First-principles data

Mn2SSe (space group R-3m) was studied in PBEsol (remark: doubtful), where its energy of formation equals -0.41 eV per atom.
Within r²SCAN, TiWC (space group P3m1) (remark: doubtful: it includes the strain energy of another functional's geometry) is found to have an energy of formation of -0.53 eV per atom.
Pb2TiSnO6 (space group P4/mmm) was studied in PBE, where its energy of formation equals -1.69 eV per atom.
Within MACE-MPA-0 (machine-learned potential), PbZrBa2O6 (space group P4/mmm) is found to have an energy of formation of -2.60 eV per atom.
Ag6CTe (space group P-6m2) was studied in PBE, where its energy of formation equals 0.67 eV per atom.
GaSc3N4 (space group P4/mmm) was studied in r²SCAN, where its energy of formation equals -1.65 eV per atom.
platinum diphosphide (space group C2/c) was studied in TPSS (remark: doubtful: it includes the strain energy of another functional's geometry), where its energy of formation equals -0.51 eV per atom.
Pt4GeSi (space group P-6m2) was studied in MACE-MPA-0 (machine-learned potential), where its energy of formation equals -0.35 eV per atom.
BN (space group P-6m2) was studied in MACE-MPA-0 (machine-learned potential), where its energy of formation equals 1.20 eV per atom. Measurements on BN (phase not stated) find a formation enthalpy of -60.1 kcal/mol (298 K, mean of calorimetric and equilibrium measurements).
Within PBE+D3(BJ), Hg2Sb2Te5 (space group P-3m1) is found to have an energy of formation of -0.10 eV per atom.
Within LDA, MoW3GeSi7 (space group Pmm2) (remark: doubtful: it includes the strain energy of another functional's geometry) is found to have an energy of formation of -0.40 eV per atom.
AlGaO3 (space group I4/mcm) was studied in revPBE (remark: doubtful: it includes the strain energy of another functional's geometry), where its energy of formation equals -1.84 eV per atom.
Within RPBE, Pb2HfTiO6 (space group P4mm) (remark: doubtful: it includes the strain energy of another functional's geometry) is found to have an energy of formation of -2.42 eV per atom.
Within rev-vdW-DF2, 1T-manganese ditelluride is found to have an energy of formation of -0.19 eV per atom. Measurements on MnTe2 (Pa-3) find a formation enthalpy of -30 kcal/mol (298 K).
Within MACE-MPA-0 (machine-learned potential), BiGaIn2Li4 (space group R-3m) is found to have an energy of formation of -0.30 eV per atom.
HgPbSeTe (space group P3m1) was studied in MACE-MPA-0 (machine-learned potential), where its energy of formation equals -0.22 eV per atom.
InAg2Mg (space group Fm-3m) was studied in PBEsol, where its energy of formation equals -0.19 eV per atom.
Within PBE, PtTiSSe3 (space group P3m1) (remark: doubtful: it includes the strain energy of another functional's geometry) is found to have an energy of formation of -0.76 eV per atom.
Within MACE-MPA-0+D3(BJ) (machine-learned potential), TiMg2SiO6 (space group Cm) is found to have an energy of formation of -2.95 eV per atom.
2H-gallium(III) antimonide was studied in PBE, where its energy of formation equals -0.16 eV per atom. When GaSb (F-43m) is measured, the formation enthalpy is -41.9 kJ/mol.
VCrAgO5 (space group Pmn21) was studied in PBE+U, where its energy of formation equals -1.76 eV per atom.
TaWTiC3 (space group P3m1) was studied in PBE (remark: doubtful: it includes the strain energy of another functional's geometry), where its energy of formation equals -0.50 eV per atom.
Within LDA, Pb2Ge2S3Se3 (space group C2/m) (remark: doubtful: it includes the strain energy of another functional's geometry) is found to have an energy of formation of -0.24 eV per atom.
SiGe (space group R3m) was studied in PBEsol, where its energy of formation equals 0.02 eV per atom.